Simulation summary

Formula, Space group, Case, Method, Result, observed
As, -, sheet, vdW-DF-cx, "calculated direct gap E_g,dir 0.746 eV", -
CdI2-type HfS2, -, +1% biaxial strain in the (0001) plane, DFT-HSE06, "calculated direct gap E_g,dir 2.668 eV", -
LiCuIn2Se4, I-4, -3.6% biaxial strain in the (001) plane, DFT-HSE06, "calculated direct gap E_g,dir 1.304 eV", "unstrained LiCuIn2Se4 (alloy, I-42d): band gap 1.5 eV"
Ta3NbN4O4, Cm, -, DFT-PBEsol, "calculated direct gap E_g,dir 2.241 eV", -
NaLiH2, P4/mmm, -, HSEsol, "calculated direct gap E_g,dir 4.878 eV", -
Mg2CdO3, Immm, +1.5% biaxial strain in the (001) plane, DFT-PBEsol, "calculated direct gap E_g,dir 2.344 eV", -
HfGeSi4N8, I-4, +1% uniaxial strain along [001], GFN1-xTB (tight binding), "calculated direct gap E_g,dir 2.191 eV", -
CaI2, Pnnm, -, DFT-PBEsol, "calculated direct gap E_g,dir 3.339 eV", -
WMoTe4, P-3m1, "+1.6% biaxial strain in the (0001) plane, other dimensions held", HSE06@PBE, "calculated direct gap E_g,dir 1.319 eV", -
HfGeSiS6, P2, -, HSE06@PBE, "calculated direct gap E_g,dir 2.519 eV", -
Sc2InN3, I4/mmm, "+1.5% uniaxial strain along [110], other dimensions held", DFT-r2SCAN, "calculated direct gap E_g,dir 0.970 eV", -
zinc-blende ZnSe, -, +2% biaxial strain in the (111) plane, GW (G₀W₀@PBE), "calculated direct gap E_g,dir 1.843 eV", "unstrained ZnSe (zincblende, F-43m): band gap 2.82 eV (direct)"
CuAu-ordered Ga2PAs, -, on the lattice of Al2PAs, DFT-HSE06, "calculated direct gap E_g,dir 1.530 eV", "GaP0.5As0.5 (alloy, F-43m): smallest direct gap 2.04 eV (polycrystal, 1e+17 carriers per cm³, 300 K, electroreflectance)"
Sc2Cd3SnO8, Cm, -, PBEsol0, "calculated direct gap E_g,dir 3.223 eV", -
W2MoS6, -, "2D slab, +2.4% uniaxial strain along a shortest lattice vector", HSE03, "calculated direct gap E_g,dir 2.146 eV", -
TaO2F, P4/mmm, -, RPBE, "calculated direct gap E_g,dir 2.581 eV", "TaO2F (perovskite-type with empty A site, Pm-3m): band gap 4.1 eV (powder, diffuse reflectance)"
PbZrO3, Pm-3m, -, r2SCAN+SOC, "calculated direct gap E_g,dir 2.618 eV", -
KGeI3, Pm-3m, -, B3LYP, "calculated direct gap E_g,dir 1.268 eV", -
Mn2P2S3Se3, R3, +1% biaxial strain in the (0001) plane, DFT-HSE06, "calculated direct gap E_g,dir 2.632 eV; maximum site-projected spin moment 4.473 Bohr magnetons", "unstrained MnPS1.5Se1.5 (alloy, layered rhombohedral, MnPSe3 type, R-3): ordered moment 4.37 μB (for Mn, 15 K, neutron magnetic PDF)"
Ge2Si, Pmn2_1, -, DFT-HSE06, "calculated direct gap E_g,dir 1.139 eV", -
SnZnSSe, R3m, -, HSE06@PBE, "calculated direct gap E_g,dir 1.654 eV", -
ZnV2O6, C2, "+1.5% uniaxial strain along [001], other dimensions held", DFT-PBEsol, "calculated direct gap E_g,dir 2.526 eV", "unstrained ZnV2O6 (C2/m): smallest direct gap 2.6 eV (powder, diffuse reflectance)"
ZrGeTe4, Cmc2_1, -3.6% uniaxial strain along [001], PBE+D3(BJ), "calculated direct gap E_g,dir 0.333 eV", -
3C-SiC, F-43m, -, DFT-PBEsol, "calculated direct gap E_g,dir 4.454 eV", "smallest direct gap 6.0 eV (3C, 298 K)"